Computed values

compound  space group  system  functional  remark  result  expt.
MnPt6Ni  P4/mmm  -  PBEsol  -  volume 14.2 Å³ per atom  -
Cs2AuSb  Cmcm  -  r2SCAN  -  volume 42.7 Å³ per atom  -
RbLiPb2S3  Cm  -  PET-MAD-S 1.6 (machine-learned potential)  doubtful: it relaxed to a cell whose proportions differ from the given one's by over 8%  volume 30.3 Å³ per atom  -
BaSrHgSi  F-43m  -  r2SCAN  -  shear modulus (Hill average) 22.74 GPa; Young's modulus (Hill average) 56.00 GPa; elastic constant C11 66.72 GPa; elastic constant C12 18.79 GPa; elastic constant C44 21.95 GPa  -
RbFeF6  R-3  -  PBEsol  -  net moment 0.38 μB per atom  -
α-silver gallium oxide  -  -  r2SCAN  -  volume 12.0 Å³ per atom  AgGaO2 (Pna21): volume 13.59 Å³/atom (293 K, diffraction)
ErCoC  P4_2/mmc  uniaxially strained by -1.6% along [100]  PBEsol+U+SOC  -  density of states within about 0.2 eV of the Fermi level 0.714 states/eV per atom; largest spin moment on one atom 2.835 μB; largest orbital moment on one atom, in size 3.268 μB  -
Ru4PtNi  Cm  Cm site ordering, fraction of unlike pairs = 50%  PBEsol  -  bulk modulus 316 GPa  -
Al5BNP3As2  Pm  +1% (100) biaxial strain  PET-MAD-S 1.6 (machine-learned potential)  -  energy relative to the unstrained cell 2.087 meV/atom; mean in-plane stress, positive in tension 1.877 GPa  -
Cu4HgSn  C2/m  -  PBEsol  -  density of states within about 0.2 eV of the Fermi level 0.263 states/eV per atom  -
Hg2PoTe  P4/mmm  uniaxially strained by +3% along [110]  HSE12  without LO-TO splitting  top optical phonon 105 cm⁻¹  -
HfNi4Li  F-43m  -  TM  -  volume 12.4 Å³ per atom  -
MgS  P63mc  started as P63mc  PET-OMAD-S (machine-learned potential)  -  energy of formation -1.42 eV per atom  MgS (Fm-3m): formation enthalpy -346 kJ/mol (298.15 K)
Ga2Al2NAs3  P-4m2  -  GAM  -  calculated smallest direct gap 0.581 eV  -
CoAu6In2  C2/m  -  BLYP  -  density of states within about 0.2 eV of the Fermi level 0.548 states/eV per atom; spin polarisation near the Fermi level -43.98 %; largest spin moment on one atom 1.631 μB  -
ZrSnSi4CGe5  R3  -  r2SCAN  doubtful: it includes the strain energy of another functional's geometry  energy of formation 0.34 eV per atom  -
Ag4Sn2BiSb  F222  -  AM05  -  density of states within about 0.2 eV of the Fermi level 0.459 states/eV per atom  -
PdSnSe4  C2/m  initially C2/m  HSE06  -  calculated band gap 0.37 eV  -
Sc4NbGa3  I4/mmm  -  SG4  -  volume 18.6 Å³ per atom  -
Ba4N2HCl  R-3m  -  PET-OMAD-S (machine-learned potential)  -  bulk modulus 34 GPa  -
Ga2Al3BAs6  Cm  +1.2% (010) biaxial strain  PET-OMAD-S (machine-learned potential)  -  volume 21.5 Å³ per atom  -
Sc3Fe2Au  P4/mmm  -  HSE06  -  energy of formation -0.06 eV per atom  -
CoNi5S8  F-43m  uniaxially strained by +2.4% along [110]  r2SCAN  -  density of states within about 0.4 eV of the Fermi level 0.553 states/eV per atom; energy relative to the unstrained cell 3.695 meV/atom; uniaxial stress, positive in tension 3.470 GPa  -
InGa3Al2N6  C222  -  GW (G0W0@PBEsol)  -  calculated smallest direct gap 2.949 eV  -
K2SrZn2Se3S  P1  P1 site ordering, fraction of unlike pairs = 44%  HSE06  -  density 3.687 g/cm³; mean distance to the nearest neighbour 2.690 Å; lattice constant a 8.207 Å; lattice constant b 8.324 Å; lattice constant c 8.378 Å  -
BaSnZrTiO6  P4mm  -2.25% biaxial strain in the (001) plane  r2SCAN  -  calculated smallest direct gap 2.517 eV  -
Mn2N (dimanganese nitride)  Pnnm  (001) biaxial strain, ε∥ = +2%, ε⊥ = 0  PET-OMat-S (machine-learned potential)  -  energy relative to the unstrained cell 7.399 meV/atom; mean in-plane stress, positive in tension 5.025 GPa  -
Sn4GeSi3  P3m1  -  r2SCAN  -  lattice constant a 4.212 Å; lattice constant c 14.27 Å; density 4.784 g/cm³; mean distance to the nearest neighbour 2.568 Å  -
Be2CdZn2Se5  I-4m2  -  PET-OMat-S (machine-learned potential)  -  lowest optical phonon at the zone centre (negative if imaginary) 40.48 cm⁻¹  -
Lu3O4I  P4/mmm  fixed Lu3O4At cell  PBEsol  -  shear modulus (Hill average) 23.06 GPa; Young's modulus (Hill average) 62.06 GPa; elastic constant C11 189.5 GPa; elastic constant C12 67.88 GPa; elastic constant C13 18.44 GPa  -
NbCo2B4  Immm  -  HISS  -  calculated band gap 0.00 eV  -
Fe4PdPtB4  P4/m  spins ferromagnetic  PBEsol  -  lattice constant a 5.587 Å; lattice constant c 3.018 Å; density 10.01 g/cm³; mean distance to the nearest neighbour 2.035 Å  -